DFT results

stannite CuZn2GaSe4 (I-42m), temperature: 300
functional: Boltzmann equation in PET-MAD, on a structure that the potential relaxed and DFT didn't
average κL at 300 K (MLIP, BTE): 8.09 W/m-K
MLIP-BTE lattice thermal conductivity κL in the best-conducting direction at 300 K: 8.26 W/m-K
lattice contribution to the thermal conductivity at 300 K, minimized over direction (Boltzmann equation, ML interatomic potential): 8.01 W/m-K
ratio of maximum to minimum directional lattice thermal conductivity at 300 K from the Boltzmann transport equation with a machine learning interatomic potential: 1.03
average isotopically pure lattice thermal conductivity at 300 K (BTE, machine-learning potential): 8.22 W/m-K
average phonon broadening relative to mode frequency at 300 K from the BTE with a machine-learning force field: 1.57 %

Ga2SnTe (I-42d), temperature: 300
functional: Boltzmann equation in PET-MAD, on a structure that the potential relaxed and DFT didn't
average κL at 300 K (MLIP, BTE): 8.54 W/m-K
MLIP-BTE lattice thermal conductivity κL in the best-conducting direction at 300 K: 8.62 W/m-K
lattice contribution to the thermal conductivity at 300 K, minimized over direction (Boltzmann equation, ML interatomic potential): 8.37 W/m-K
ratio of maximum to minimum directional lattice thermal conductivity at 300 K from the Boltzmann transport equation with a machine learning interatomic potential: 1.03
average isotopically pure lattice thermal conductivity at 300 K (BTE, machine-learning potential): 8.72 W/m-K
average phonon broadening relative to mode frequency at 300 K from the BTE with a machine-learning force field: 0.90 %

Cd6PtO8 (Fm-3m), temperature: 300
functional: Boltzmann equation in PET-MAD, on a structure that the potential relaxed and DFT didn't
average κL at 300 K (MLIP, BTE): 5.73 W/m-K
MLIP-BTE lattice thermal conductivity κL in the best-conducting direction at 300 K: 5.73 W/m-K
lattice contribution to the thermal conductivity at 300 K, minimized over direction (Boltzmann equation, ML interatomic potential): 5.73 W/m-K
ratio of maximum to minimum directional lattice thermal conductivity at 300 K from the Boltzmann transport equation with a machine learning interatomic potential: 1.00
average isotopically pure lattice thermal conductivity at 300 K (BTE, machine-learning potential): 5.79 W/m-K
average phonon broadening relative to mode frequency at 300 K from the BTE with a machine-learning force field: 3.73 %

NaGd2Se3 (C2/m), temperature: 300
functional: Boltzmann equation in PET-OMat, on a structure that the potential relaxed and DFT didn't
remark: without scattering by electrons or spins; metallic, and in good metals electrons carry most of the heat; the lattice part leaves out scattering by electrons, so may be too high
average κL at 300 K (MLIP, BTE): 4.74 W/m-K
MLIP-BTE lattice thermal conductivity κL in the best-conducting direction at 300 K: 5.44 W/m-K
lattice contribution to the thermal conductivity at 300 K, minimized over direction (Boltzmann equation, ML interatomic potential): 3.97 W/m-K
ratio of maximum to minimum directional lattice thermal conductivity at 300 K from the Boltzmann transport equation with a machine learning interatomic potential: 1.37
average isotopically pure lattice thermal conductivity at 300 K (BTE, machine-learning potential): 4.82 W/m-K
phonon thermal conductivity along a at 300 K from the BTE with MLIP force constants: 5.16 W/m-K

Sr5Ge2N6 (C2/c), temperature: 300
functional: Boltzmann equation in PET-MAD, on a structure that the potential relaxed and DFT didn't
average κL at 300 K (MLIP, BTE): 1.37 W/m-K
MLIP-BTE lattice thermal conductivity κL in the best-conducting direction at 300 K: 1.45 W/m-K
lattice contribution to the thermal conductivity at 300 K, minimized over direction (Boltzmann equation, ML interatomic potential): 1.32 W/m-K
ratio of maximum to minimum directional lattice thermal conductivity at 300 K from the Boltzmann transport equation with a machine learning interatomic potential: 1.09
average isotopically pure lattice thermal conductivity at 300 K (BTE, machine-learning potential): 1.37 W/m-K
average phonon broadening relative to mode frequency at 300 K from the BTE with a machine-learning force field: 2.90 %

MgMn3Cr8O16 (P-4m2), temperature: 300
functional: Boltzmann equation in PET-OMat, on a structure that the potential relaxed and DFT didn't
remark: without scattering by spins
average κL at 300 K (MLIP, BTE): 31.09 W/m-K
MLIP-BTE lattice thermal conductivity κL in the best-conducting direction at 300 K: 31.51 W/m-K
lattice contribution to the thermal conductivity at 300 K, minimized over direction (Boltzmann equation, ML interatomic potential): 30.24 W/m-K
ratio of maximum to minimum directional lattice thermal conductivity at 300 K from the Boltzmann transport equation with a machine learning interatomic potential: 1.04
average isotopically pure lattice thermal conductivity at 300 K (BTE, machine-learning potential): 31.36 W/m-K
phonon thermal conductivity along a at 300 K from the BTE with MLIP force constants: 31.51 W/m-K

CuNiV4O12 (C2), temperature: 300
functional: Boltzmann equation in PET-OMat, on a structure that the potential relaxed and DFT didn't
remark: without scattering by spins
average κL at 300 K (MLIP, BTE): 2.08 W/m-K
MLIP-BTE lattice thermal conductivity κL in the best-conducting direction at 300 K: 2.68 W/m-K
lattice contribution to the thermal conductivity at 300 K, minimized over direction (Boltzmann equation, ML interatomic potential): 1.45 W/m-K
ratio of maximum to minimum directional lattice thermal conductivity at 300 K from the Boltzmann transport equation with a machine learning interatomic potential: 1.85
average isotopically pure lattice thermal conductivity at 300 K (BTE, machine-learning potential): 2.08 W/m-K
phonon thermal conductivity along a at 300 K from the BTE with MLIP force constants: 1.87 W/m-K

Sr3GaP3 (Cmce), temperature: 300
functional: Boltzmann equation in PET-MAD, on a structure that the potential relaxed and DFT didn't
average κL at 300 K (MLIP, BTE): 2.03 W/m-K
average isotopically pure lattice thermal conductivity at 300 K (BTE, machine-learning potential): 2.03 W/m-K
average phonon broadening relative to mode frequency at 300 K from the BTE with a machine-learning force field: 2.44 %
off-diagonal share of the lattice thermal conductivity at 300 K in an MLIP-based BTE calculation: 10.99 %
Γ_4ph/Γ_total of heat-carrying modes (300 K, BTE, ML potential): 6.7 %
MFP below which phonons contribute 50% of κ_lat at 300 K (ML potential, BTE): 38.9 nm

MgSe (F-43m), temperature: 300, grain: 20
functional: Boltzmann equation in PET-MAD, on a structure that the potential relaxed and DFT didn't
average κL at 300 K (MLIP, BTE): 24.72 W/m-K
MLIP-BTE lattice thermal conductivity κL in the best-conducting direction at 300 K: 24.72 W/m-K
lattice contribution to the thermal conductivity at 300 K, minimized over direction (Boltzmann equation, ML interatomic potential): 24.72 W/m-K
ratio of maximum to minimum directional lattice thermal conductivity at 300 K from the Boltzmann transport equation with a machine learning interatomic potential: 1.00
average isotopically pure lattice thermal conductivity at 300 K (BTE, machine-learning potential): 27.56 W/m-K
average phonon broadening relative to mode frequency at 300 K from the BTE with a machine-learning force field: 0.67 %

Y6WO12 (R-3), temperature: 300
functional: Boltzmann equation in PET-MAD, on a structure that the potential relaxed and DFT didn't
average κL at 300 K (MLIP, BTE): 4.26 W/m-K
MLIP-BTE lattice thermal conductivity κL in the best-conducting direction at 300 K: 5.23 W/m-K
lattice contribution to the thermal conductivity at 300 K, minimized over direction (Boltzmann equation, ML interatomic potential): 3.77 W/m-K
ratio of maximum to minimum directional lattice thermal conductivity at 300 K from the Boltzmann transport equation with a machine learning interatomic potential: 1.39
average isotopically pure lattice thermal conductivity at 300 K (BTE, machine-learning potential): 4.26 W/m-K
average phonon broadening relative to mode frequency at 300 K from the BTE with a machine-learning force field: 2.52 %

Zn2SnS4 (I-4), temperature: 300
functional: Boltzmann equation in PET-MAD, on a structure that the potential relaxed and DFT didn't
average κL at 300 K (MLIP, BTE): 9.62 W/m-K
MLIP-BTE lattice thermal conductivity κL in the best-conducting direction at 300 K: 9.85 W/m-K
lattice contribution to the thermal conductivity at 300 K, minimized over direction (Boltzmann equation, ML interatomic potential): 9.50 W/m-K
ratio of maximum to minimum directional lattice thermal conductivity at 300 K from the Boltzmann transport equation with a machine learning interatomic potential: 1.04
average isotopically pure lattice thermal conductivity at 300 K (BTE, machine-learning potential): 10.01 W/m-K
average phonon broadening relative to mode frequency at 300 K from the BTE with a machine-learning force field: 1.10 %

Cu3TaSe4 (P-43m), temperature: 300
functional: Boltzmann equation in PET-MAD, on a structure that the potential relaxed and DFT didn't
average κL at 300 K (MLIP, BTE): 5.84 W/m-K
MLIP-BTE lattice thermal conductivity κL in the best-conducting direction at 300 K: 5.84 W/m-K
lattice contribution to the thermal conductivity at 300 K, minimized over direction (Boltzmann equation, ML interatomic potential): 5.84 W/m-K
ratio of maximum to minimum directional lattice thermal conductivity at 300 K from the Boltzmann transport equation with a machine learning interatomic potential: 1.00
average isotopically pure lattice thermal conductivity at 300 K (BTE, machine-learning potential): 5.89 W/m-K
average phonon broadening relative to mode frequency at 300 K from the BTE with a machine-learning force field: 2.56 %

Zn2GeSiP4 (I-4), temperature: 300
functional: Boltzmann equation in PET-MAD, on a structure that the potential relaxed and DFT didn't
average κL at 300 K (MLIP, BTE): 28.48 W/m-K
MLIP-BTE lattice thermal conductivity κL in the best-conducting direction at 300 K: 28.65 W/m-K
lattice contribution to the thermal conductivity at 300 K, minimized over direction (Boltzmann equation, ML interatomic potential): 28.13 W/m-K
ratio of maximum to minimum directional lattice thermal conductivity at 300 K from the Boltzmann transport equation with a machine learning interatomic potential: 1.02
average isotopically pure lattice thermal conductivity at 300 K (BTE, machine-learning potential): 29.67 W/m-K
average phonon broadening relative to mode frequency at 300 K from the BTE with a machine-learning force field: 0.81 %

rhombohedral LaAlO3, temperature: 300
functional: Boltzmann equation in PET-MAD, on a structure that the potential relaxed and DFT didn't
average κL at 300 K (MLIP, BTE): 12.14 W/m-K
MLIP-BTE lattice thermal conductivity κL in the best-conducting direction at 300 K: 13.12 W/m-K
lattice contribution to the thermal conductivity at 300 K, minimized over direction (Boltzmann equation, ML interatomic potential): 11.65 W/m-K
ratio of maximum to minimum directional lattice thermal conductivity at 300 K from the Boltzmann transport equation with a machine learning interatomic potential: 1.13
average isotopically pure lattice thermal conductivity at 300 K (BTE, machine-learning potential): 12.15 W/m-K
average phonon broadening relative to mode frequency at 300 K from the BTE with a machine-learning force field: 2.06 %
experimental value: thermal conductivity 11.5 W/(m K) (295 K, dc heated bar)

LuNbO4 (C2/c), temperature: 300
functional: Boltzmann equation in PET-MAD, on a structure that the potential relaxed and DFT didn't
average κL at 300 K (MLIP, BTE): 4.90 W/m-K
MLIP-BTE lattice thermal conductivity κL in the best-conducting direction at 300 K: 5.61 W/m-K
lattice contribution to the thermal conductivity at 300 K, minimized over direction (Boltzmann equation, ML interatomic potential): 3.70 W/m-K
ratio of maximum to minimum directional lattice thermal conductivity at 300 K from the Boltzmann transport equation with a machine learning interatomic potential: 1.52
average isotopically pure lattice thermal conductivity at 300 K (BTE, machine-learning potential): 4.90 W/m-K
average phonon broadening relative to mode frequency at 300 K from the BTE with a machine-learning force field: 2.51 %

AlSiTe (R-3m), temperature: 300
functional: Boltzmann equation in PET-OMAD, on a structure that the potential relaxed and DFT didn't
average κL at 300 K (MLIP, BTE): 19.30 W/m-K
MLIP-BTE lattice thermal conductivity κL in the best-conducting direction at 300 K: 27.94 W/m-K
lattice contribution to the thermal conductivity at 300 K, minimized over direction (Boltzmann equation, ML interatomic potential): 2.01 W/m-K
ratio of maximum to minimum directional lattice thermal conductivity at 300 K from the Boltzmann transport equation with a machine learning interatomic potential: 13.89
average isotopically pure lattice thermal conductivity at 300 K (BTE, machine-learning potential): 22.21 W/m-K
average phonon broadening relative to mode frequency at 300 K from the BTE with a machine-learning force field: 0.55 %